Simulation summary

crystal & space group & case & experimental value & method & remark & result \\
\hline
C24H16F4I2N2 & P-1 & [010] axis strained uniaxially by +1.2% & - & rVV10 & - & largest C–ligand distance in the first coordination shell 1.510 Å; mean ε_trans -0.399 % \\
L12 Fe3Ga & Pm-3m & -0.75% uniaxial strain along [111] & - & r2SCAN+SOC & - & magnetization M 1.80 Bohr magnetons per atom \\
Sr4AgCu3 & Pmm2 & [100] axis strained uniaxially by +1% & - & GGA-PBEsol & - & cell volume per atom 28.0 Å³/atom \\
HgCdSSe & Cm & - & - & SevenNet-l3i5 (machine-learned potential) & - & cell volume per atom 28.5 Å³/atom \\
PtNb2S4Se2 & C2/m & (010)-plane biaxial strain: +2.4%, cell clamped out of plane & - & GFN1-xTB (tight binding) & - & density of states within about 0.2 eV of the Fermi energy 0.310 states/eV per atom \\
gallium & R-3m & (0001) in-plane biaxial strain of -0.75% & - & PET-MAD-S 1.6 (machine-learned potential) & - & strain energy E_s 0.852 meV per atom; mean in-plane stress σ_∥ (positive = tensile) -0.862 GPa \\
VRh & Cmmm & - & - & vdW-DF3-opt2 & - & density of states within about 0.2 eV of the Fermi energy 0.771 states/eV per atom; mean magnitude of the group velocity on the Fermi surface 2.730 10⁵ m/s \\
C26H10F4S4 & P21/c & at 2 GPa & C26H10F4S4 (P21/c) at ambient pressure: volume = 11.46 Å³/atom (113 K, diffraction) & HSE06+D3(BJ) & doubtful: the cell isn't fully relaxed & cell volume per atom 10.2 Å³/atom \\
triuranium octoxide & P-62m & - & - & SevenNet-0 (machine-learned potential) & - & wavenumber of the lowest-lying optical phonon at the Brillouin zone centre (negative if imaginary) 68.25 cm-1 \\
Pt3SSe5 & P31m & - & - & vdW-DF2 & - & cell volume per atom 24.1 Å³/atom \\
CdS & Cmcm & - & CdS (α (hexagonal), P63mc): formation enthalpy = -162 kJ/mol (298 K) & LDA & doubtful: it includes the strain energy of another functional's geometry & E_f -0.46 eV per atom \\
In8As7Sb & P-4m2 & - & - & GGA-PBEsol & - & C44 33.21 GPa; Hill-averaged Poisson ratio 0.299; Vickers hardness H_V from an empirical formula 3.759 GPa; polycrystalline longitudinal sound velocity 3.937 km/s; S-wave velocity of the polycrystalline material 2.107 km/s; θ_D^el 228.2 K \\